Computed values

We ran PBEsol on MgZn3S2Te2 in C2 and found that its average electron effective mass is 0.14 mₑ.

We ran r2SCAN on tetragonal LuRuIn5 in P4/mmm (on the lattice of LaRuIn5) and found that its phonon resistivity ρph perpendicular to c at T = 300 K is 26.36 μΩ-cm, its c-axis resistivity due to electron-phonon scattering at 300 K is 30.01 μΩ-cm, its electron-phonon coupling strength λ is 0.403 and its electron MFP at 300 K is 6.947 nm.

We ran PBEsol on rhombohedral Zr3N2 in R-3m (at 3 GPa) (remark: doubtful: the average over energy may be far from the value at the Fermi level itself, and can even change the other way) and found that its D(E) averaged from about 0.2 eV below to about 0.2 eV above EF is 0.544 states/eV per atom.

We ran PBEsol on tetragonal LiMg2AlO4 in I-42m and found that its minimum optical phonon frequency ω_min at the Γ point (imaginary modes negative) is 262.7 cm^-1, its mean clamped-ion dielectric constant is 2.956, its orientationally averaged refractive index in the long-wavelength limit is 1.719 and its Δn (ne − no) is 0.017.

When Al4P3As in P-4m2 (+0.8% uniaxial strain along [100]) is calculated with r2SCAN, the c-axis length is 11.00 Å, the theoretical density is 2.708 g/cm3, the average nearest-neighbor distance is 2.386 Å, the minimum first-shell distance around Al is 2.377 Å, the maximum distance from Al to its first-shell neighbors is 2.439 Å and the mean strain normal to the load axis is -0.199 %.

We ran PBEsol on hexagonal Mg4Pd2GaAl in P-6m2 (remark: without LO-TO splitting) and found that its ω_max(Γ) is 322 cm^-1.

We ran PBEsol on coesite (silica) in C2/c (+2.4% biaxial strain in the (100) plane) and found that its cell volume per atom is 12.0 Å³ per atom. In the lab, unstrained SiO2 (C2/c) shows a volume of 11.38 Å³/atom (diffraction).

We ran PBEsol on rhombohedral Pb2Sn2S3Se in R-3m (-4.5% uniaxial strain along [0001], other dimensions held) (remark: without LO-TO splitting) and found that its ω_max(Γ) is 240 cm^-1.

When monoclinic CaBiBO4 in C2/m is calculated with r2SCAN, the theoretical density is 5.686 g/cm3, the average nearest-neighbor distance is 1.715 Å, the cell parameter a is 10.58 Å, the b-axis length is 5.075 Å, the c-axis length is 7.558 Å and the β (conventional cell) is 111.2 deg.

We ran r2SCAN on Sr2AlAsO6 in Fm-3m and found that its average electron effective mass is 0.30 mₑ.

When monoclinic V3IrPt2 in C2/m is calculated with r2SCAN, the formation energy per atom is -0.61 eV per atom.

When L12 TaRh3 in Pm-3m (-2.4% uniaxial strain along [110]) is calculated with PET-OMAD-S (machine-learned potential), the minimum optical phonon frequency ω_min at the Γ point (imaginary modes negative) is 132.8 cm^-1.